DFT results

| Formula | Space group | System | Functional | Remark | Result | measured |
|---|---|---|---|---|---|---|
| tetragonal HfWGeSi3 | P4mm | - | DFT-PBEsol | - | volume 14.9 Å³/atom | - |
| Sn7C | P-43m | +3% shear strain between [001] and [110] | r2SCAN+rVV10 | - | density of states within about 0.2 eV of the Fermi level 0.287 states/eV per atom; energy relative to the unstrained cell 2.059 meV/atom; shear stress 0.771 GPa | - |
| rhombohedral strontium platinum germanide (SrPtGe2) | R-3m | - | DFT-r2SCAN | - | resistivity from phonons at 300 K (in the basal plane) 23.28 μΩ cm; resistivity from phonons at 300 K (along c) 40.22 μΩ cm; electron-phonon coupling constant λ 0.602; electrons' mean free path at 300 K 7.946 nm | - |
| L12 TaCo3 | - | -0.75% biaxial strain in the (001) plane | PET-MAD-S 1.6 (machine-learned potential) | - | energy relative to the unstrained cell 1.800 meV/atom; mean in-plane stress, positive in tension -3.259 GPa | - |
| monoclinic Sn2PtWS3Se5 | Pm | - | rVV10 | - | computed band gap 0.00 eV | - |
| tetragonal intermetallic MgScNi | I4mm | - | DFT-r2SCAN | - | lattice constant a 3.135 Å; lattice constant c 10.93 Å; density 3.958 g/cm³; mean distance to the nearest neighbour 2.660 Å | - |
| monoclinic ZrSSe | P21/m | -0.75% biaxial strain in the (100) plane | r2SCAN+D3(BJ) | - | volume 24.0 Å³/atom | - |
| tetragonal tungsten germanide (WGe2) | I4/mmm | +1% uniaxial strain along [110], other dimensions held | SCAN | - | density of states within about 0.2 eV of the Fermi level 0.177 states/eV per atom; mean Fermi velocity 4.717 10⁵ m/s | - |
| Ba4Te3S | Pm-3m | - | HSE12 | - | volume 41.1 Å³/atom | - |
| tetragonal intermetallic Ba2Li | I4/mcm | - | PET-MAD-S 1.6 (machine-learned potential) | - | shear modulus (Hill average) 6.57 GPa; Young's modulus (Hill average) 15.77 GPa; elastic constant C11 15.18 GPa; elastic constant C12 2.72 GPa; elastic constant C13 6.44 GPa; elastic constant C33 18.93 GPa | - |
| orthorhombic lanthanum cobalt oxide (LaCoO3) | Imma | - | HISS | - | volume 10.8 Å³/atom | LaCoO3 (Pm-3m): volume 11.15 Å³/atom (diffraction) |
| orthorhombic intermetallic Ni6SnPb | Cmmm | - | HISS+SOC | - | density of states within about 0.4 eV of the Fermi level 0.371 states/eV per atom; energy of mixing from Ni3Sn and Ni3Pb in the I4/mmm structure 2.526 meV/atom | - |
| tetragonal intermetallic La2AuAl7 | P-4m2 | on the lattice of Sr2AuAl7 | DFT-HSE06 | doubtful | density of states within about 0.2 eV of the Fermi level 0.237 states/eV per atom | - |
| TiGe | P213 | - | DFT (LDA) | - | computed band gap 0.00 eV | - |
| trigonal titanium tin platinum selenide (TiSnPtSe6) | P3m1 | - | rVV10 | - | lowest optical phonon at the zone centre (negative if imaginary) 21.36 cm⁻¹ | - |
| Cd2SiGePAs3 | P1 | - | r2SCAN+D3(BJ)-ATM | - | hole mass (harmonic mean over directions) 0.157 m_e | - |